First-principles data

DFT (PBE) predicts that orthorhombic LiTa3B6 (Amm2) has an E_f of -0.04 eV per atom.
r²SCAN+U gives rhombohedral CoSc2RuO6 (R3) an E_f of -2.52 eV per atom.
r2SCAN meta-GGA predicts that hexagonal LiLuGa4 (P-6m2) has an E_f of -0.52 eV per atom.
r2SCAN meta-GGA predicts that monoclinic Bi3CoOs3O13 (Cm) has an E_f of -1.19 eV per atom.
r²SCAN+rVV10 gives RbCu2Sb2 (I4/mmm) an E_f of -0.17 eV per atom.
rev-vdW-DF2 predicts that cubic IrSeI (F-43m) has an E_f of -0.15 eV per atom.
r²SCAN+U gives monoclinic AgNiF4 (C2/m) an E_f of -1.78 eV per atom.
DFT (PBE) predicts that tetragonal ScTiN2 (I41/amd) has an E_f of -1.79 eV per atom.
r2SCAN meta-GGA predicts that trigonal RbAu3Se2 (P-3m1) has an E_f of -0.50 eV per atom.
r2SCAN meta-GGA predicts that tetragonal Rb2Ca9Se9 (P4/nmm) has an E_f of -2.06 eV per atom.
r2SCAN meta-GGA gives orthorhombic CuSi4P3 (Pmm2) an E_f of -0.19 eV per atom.
HSE06+D3 predicts that orthorhombic LiAuS (Cmcm) has an E_f of -0.71 eV per atom.
DFT (PBE) gives trigonal Na2PtC2 (P-3m1) an E_f of -0.06 eV per atom.
r²SCANh predicts that rhombohedral K2GeTeO6 (R3) has an E_f of -1.65 eV per atom.
r²SCAN+U predicts that hexagonal Li2Cr3NbO8 (P63mc) has an E_f of -2.56 eV per atom.
r2SCAN meta-GGA gives tetragonal LiNdS2 (I41/amd) an E_f of -2.05 eV per atom.
r²SCANh predicts that spinel CdAl2O4 has an E_f of -2.72 eV per atom. In the lab, CdAl2O4 (Fd-3m) shows a formation enthalpy of -1917 kJ/mol (298 K, Kubaschewski's thermochemical tables).
r2SCAN meta-GGA gives rhombohedral Mn6RuOs (R-3m) an E_f of -0.08 eV per atom.
r2SCAN meta-GGA gives Ba2InRuO6 (Fm-3m) an E_f of -2.21 eV per atom.
r2SCAN meta-GGA gives monoclinic RbInCrF4 (Cm) an E_f of -2.47 eV per atom.
DFT (PBE) predicts that orthorhombic ZrIrGa (Pnma) has an E_f of -0.81 eV per atom.
r2SCAN meta-GGA gives Pd3Al (Pm-3m) an E_f of -0.60 eV per atom.
r²SCAN+rVV10 predicts that BaAu2 (Fm-3m) has an E_f of -0.33 eV per atom.
r2SCAN meta-GGA predicts that CrNiRh (Cmcm) has an E_f of 0.10 eV per atom.
DFT (PBE) predicts that hexagonal YHBr2 (P63/mmc) has an E_f of -1.54 eV per atom.
r2SCAN meta-GGA predicts that orthorhombic Cs3YSb2 (Ibam) has an E_f of -0.84 eV per atom.
r²SCAN+rVV10 gives orthorhombic CrSCl (Imma) an E_f of -1.02 eV per atom.
DFT (PBE) predicts that orthorhombic Ta3W3B2P4 (Amm2) (no spin) has an E_f of -0.62 eV per atom.
DFT (PBE) predicts that hexagonal CsI (P63/mmc) has an E_f of -1.53 eV per atom. In the lab, CsI (Pm-3m) shows a formation enthalpy of -83.91 kcal/mol (298 K).
r2SCAN meta-GGA gives LaFe3(BO3)4 (R32) an E_f of -2.41 eV per atom.
r²SCAN+U predicts that monoclinic MgFeMo2O8 (C2/m) has an E_f of -2.12 eV per atom.
r2SCAN meta-GGA predicts that cubic AlCr5S8 (F-43m) has an E_f of -1.08 eV per atom.